With r2SCAN+SOC, we obtain for Y2Te2Se (Ibam) a r2SCAN+SOC band gap of 0.00 eV.
Calculations on magnesium platinum silicide (MgPt5Si) (P4/mmm) with r²SCAN yield a modulus of rigidity of 84.9 GPa, a Young modulus of 225 GPa, a Poisson's ratio (μ) of 0.32, a mass per unit volume of 15.9 g/cc, an incompressibility K of 211 GPa and an elastic anisotropy (universal index) of 0.41.
Calculations on HfRhPdPt (Pmmm) with r²SCAN yield a number of 5d electrons per hafnium atom in filled states of 2.8, a normalized first moment of the occupied Hf 5d projected density of states about EF of -3.22 eV, a number of 4d electrons per rhodium atom in filled states of 8.3, a normalized first moment of the occupied Rh 4d projected density of states about EF of -2.34 eV, a number of 4d electrons per palladium atom in filled states of 9.2 and a normalized first moment of the occupied Pd 4d projected density of states about EF of -3.37 eV.
Calculations on BaPdThSe3 (Cmcm) with HSE06 yield a computed E_gap of 1.38 eV.
With r²SCAN, we obtain for yttrium platinum boride (YPt3B) (P4mm) a bulk modulus B0 of 195 GPa. In the lab, YPt3B (P4mm) shows a bulk modulus of 185 GPa (synchrotron powder XRD in a diamond anvil cell with He).
Calculations on rubidium calcium cadmium chloride (Rb4CaCd3Cl12) (Im-3m) with r2SCAN+rVV10 yield a V/N of 28.3 Å³ per atom.
With r²SCAN, we obtain for LaNiGaAl intermetallic (R3m) a nearest-neighbour bond length d(Ni–Al) of 2.44 angstrom, a nearest-neighbour bond length d(Ni–Ga) of 2.46 angstrom and a nearest-neighbour bond length d(La–Ga) of 3.19 angstrom.
With r²SCAN, we obtain for Ti2Zn2GaAl (P-6m2) a mean atoms-in-molecules (AIM) charge on Ti of 1.11 e, a mean atoms-in-molecules (AIM) charge on Zn of -1.07 e, a mean atoms-in-molecules (AIM) charge on Ga of -0.65 e and a mean atoms-in-molecules (AIM) charge on Al of 0.58 e.
Calculations on CoRh3As4 (Pm) with r²SCAN yield a modulus of rigidity of 70.6 GPa, a Young modulus of 185 GPa, a Poisson's ratio (μ) of 0.31, a mass per unit volume of 9.15 g/cc, an incompressibility K of 159 GPa and an elastic anisotropy (universal index) of 0.10.
With r²SCAN, we obtain for ZrTa2Ga2 (P4/mbm) a Zr 4d contribution to N(EF) in states per eV per Zr atom of 0.73, a Ta 5d contribution to N(EF) in states per eV per Ta atom of 0.77, a Ga 4s contribution to N(EF) in states per eV per Ga atom of 0.006 and a Ga 4p contribution to N(EF) in states per eV per Ga atom of 0.10.
Calculations on Ag3Au13 intermetallic (Amm2) with r²SCAN yield a number of 4d electrons per silver atom in filled states of 9.9, a normalized first moment of the occupied Ag 4d projected density of states about EF of -4.59 eV, a number of 5d electrons per gold atom in filled states of 9.8 and a normalized first moment of the occupied Au 5d projected density of states about EF of -4.28 eV.
With r²SCAN, we obtain for Lu2Au2In intermetallic (P4/mbm) a Lu 5d contribution to N(EF) in states per eV per Lu atom of 0.67, a Lu 4f contribution to N(EF) in states per eV per Lu atom of 0.002, an Au 5d contribution to N(EF) in states per eV per Au atom of 0.061, an In 5s contribution to N(EF) in states per eV per In atom of 0.035 and an In 5p contribution to N(EF) in states per eV per In atom of 0.37.